tin(IV) fluoride in #15; rVV10; computed energy band gap 2.29 eV
Hf3Ru4Zn in #166, (0001) biaxial strain, ε = +2%; r2SCAN meta-GGA; V/N 16.3 Å³ per atom
SrAg4 in I4/mmm; PET-MAD-S 1.6 (machine-learned potential); elastic constant C44 19.43 GPa; Poisson's ratio (Voigt–Reuss–Hill average) 0.383; longitudinal wave velocity of the polycrystalline aggregate 3.159 km/s; vt (polycrystal) 1.377 km/s; Debye temperature derived from elastic moduli 162.7 K
MgPd3Cu2 in #164, (10-10) biaxial strain, ε = +4.5%; r²SCAN-L (remark: doubtful: the k-mesh, or the interpolation on it, may be too coarse); D(E) averaged from about 0.2 eV below to about 0.2 eV above EF 0.237 states/eV per atom
nickel disilicide in #225, (001) biaxial strain, ε = +0.75%; SevenNet-l3i5 (machine-learned potential) (remark: without LO-TO splitting); maximum zone-center phonon frequency (no LO-TO splitting) 287 cm-1
Cs2K2HgSb2 in #166; DFT-LDA; elastic constant C13 10.59 GPa; elastic constant C33 45.00 GPa; elastic constant C44 2.16 GPa; Poisson's ratio (Voigt–Reuss–Hill average) 0.362; longitudinal wave velocity of the polycrystalline aggregate 2.339 km/s; vt (polycrystal) 1.087 km/s
HfSnTe4 in #164, at 2 GPa; BEEF-vdW; V/N 31.0 Å³ per atom
Cs2AuBi in #63, (100) biaxial strain, ε = +1.5%; GAM; directionally averaged hole effective mass (harmonic mean) 1.183 mₑ
Ba2IrCrO6 in #225; PBE+U; unit-cell edge length a 8.072 angstrom
Hf3Ti2In3 in #71, applied [001]–[100] shear of +1.2%; PET-MAD-S 1.6 (machine-learned potential); E(ε) − E(0) 0.488 meV per atom; stress in shear 0.671 GPa
L12 Fe3Ga in Pm-3m, -1.5% uniaxial strain along [111]; DFT (PBEsol); unit-cell edge length a 3.588 angstrom; mass per unit volume 8.530 g/cm^3; mean nearest-neighbor separation 2.522 angstrom; smallest first-neighbour distance of iron 2.522 angstrom; longest Fe bond length in the first coordination shell 2.553 angstrom; average Poisson strain 0.334 %; vs experiment: unstrained Fe3Ga (Pm-3m): a = 3.679 Å (diffraction)
Y2CoIr2Pd in #12; DFT (PBEsol) (remark: not the ground state); heat of formation -0.64 eV atom⁻¹